Task: estimate the optB88-vdW result for SrPbAsI (space group R3m, No. 160).
Answer: CBM effective mass 0.32 m_0

Q: What does PET-OMat-S (machine-learned potential) give for BAlSb2 (space group P3m1)?
A: The average volume per atom is 24 A^3/atom.

Task: estimate the PET-OMat-S (machine-learned potential) result for In2GaAlN4 (space group Cm, No. 8) (-2% uniaxial strain along [100]).
Answer: elastic strain energy 3.397 meV atom⁻¹ and uniaxial stress (tension positive) -4.046 GPa

Q: What does r2SCAN+rVV10 give for AlB5P6 (space group Amm2) (at 1 GPa)?
A: The calculated energy band gap is 0.0 eV.

Q: What does MACE-MPA-0 (machine-learned potential) give for Al2PAs (space group P3m1, No. 156) (+3.6% shear strain between [1-100] and [0001])?
A: The elastic strain energy is 2.700 meV atom⁻¹ and the shear stress is 1.083 GPa.

When NiSi (Pnma) at ambient pressure is measured, the density is 5.99 g/cm³. When NiSi (Pnma) is measured, a = 5.175, b = 3.332, c = 5.609 Å (diffraction, on the paper's own axes).
Q: What does GGA-PBEsol give for MnP-type nickel monosilicide (space group Pnma, No. 62) (at 2 GPa)?
A: The lattice parameter a is 5.114 Å, the lattice parameter b is 3.319 Å, the lattice parameter c is 5.510 Å, the ρ is 6.162 g cm⁻³, the nearest-neighbor distance averaged over all atoms is 2.260 Å and the min. Ni–1NN distance is 2.260 Å.

Q: What does GGA-PBEsol give for InGaTe2 (space group I4/mcm, No. 140) (+3.6% biaxial strain in the (001) plane, other dimensions held)?
A: The nearest-neighbor distance averaged over all atoms is 2.834 Å, the min. Te–1NN distance is 2.665 Å and the longest Te bond length in the first coordination shell is 2.665 Å.

Q: What does rSCAN give for Sn4GeSi3 (space group Pmm2, No. 25) (+1.2% biaxial strain in the (010) plane)?
A: The elastic strain energy is 3.231 meV atom⁻¹ and the half-trace of the in-plane stress tensor (compression negative) is 1.542 GPa.

Q: What does GGA-PBEsol give for Y2ScAlO6 (space group P4/mmm, No. 123) (on the lattice of La2ScAlO6)?
A: The CBM effective mass is 0.51 m_0.

Q: What does r²SCAN give for an ultrathin sheet of arsenic selenide (As2Se3) (-1.2% uniaxial strain in its plane, at right angles to a shortest lattice vector)?
A: The calculated energy band gap is 0.9 eV.

Q: What does GGA-PBEsol give for AlB4N5 (space group R3m, No. 160) (-2% biaxial strain in the (10-10) plane)?
A: The directionally averaged hole effective mass (harmonic mean) is 0.989 m_0, the elastic strain energy is 14.85 meV atom⁻¹ and the half-trace of the in-plane stress tensor (compression negative) is -17.86 GPa.

Task: estimate the LDA result for KAu2Br3 (space group Cmcm, No. 63) (remark: doubtful: it includes the strain energy of another functional's geometry).
Answer: formation energy -0.6 eV/atom